DFT results

- tetragonal sodium tantalate: MACE-MPA-0 (machine-learned potential) formation enthalpy -2.8 eV/atom [experiment: NaTaO3 (orthorhombic perovskite, Pnma): formation enthalpy -1378 kJ/mol (powder, 298 K, oxide melt solution calorimetry with thermochemical cycle)]
- Al₂TaNbO₈ in Pnc2, Al_Nb (q = 0) center, 48-atom cell: r²SCAN+D3(BJ) total spin magnetic moment of the cell 2 μ_B, largest single-site spin moment (m_max) 0.583 μ_B
- Cu2Sb-type MnAlGe in P4/nmm: rVV10 net magnetization 0.6 μB/atom [experiment: saturation moment per atom 0.567 μB (Cu2Sb type)]
- NiAs-type chromium monotelluride in P6₃/mmc: PBE density of states N(E) averaged over approximately E_F ± 0.2 eV 0.667 states/eV per atom, average Fermi velocity 3.714 10⁵ m/s, spin polarization around the Fermi energy 36.88 %, largest single-site spin moment (m_max) 3.485 μ_B [experiment: ordered moment 2.45 μB (NiAs type, for Cr)]
- ScBiO₂S in P-6m2: PBEsol calculated largest gap near E_F 1.648 eV, calculated HOMO-LUMO gap 1.648 eV
- Zr₃WCo₂Si₃ in Amm2: PBEsol formation enthalpy -0.8 eV/atom
- Co₂₃B₆ in Fm-3m: PBE unit-cell parameter a 10.41 Å [experiment: a = 10.462 Å (diffraction)]
- cubic scandium nitride, (110)-oriented surface, 11.2 Å film: PBE vacuum work function 3.2 eV
- ScGaN₂ in P3m1, (11-20)-oriented surface, 10.2 Å film: PBE VBM depth below vacuum 4.4 eV
- Sn₃SiC₄ in P3m1: PBEsol formation enthalpy 0.8 eV/atom
- Rb₂ClI in P4/mmm, Te_Cl center, 1 in 8: r2SCAN total spin magnetic moment of the cell 1 μ_B, largest single-site spin moment (m_max) 0.419 μ_B
- Sn₂GeSSe₅, two-dimensional structure: r²SCAN+rVV10 (remark: doubtful) VBM depth below vacuum 6.3 eV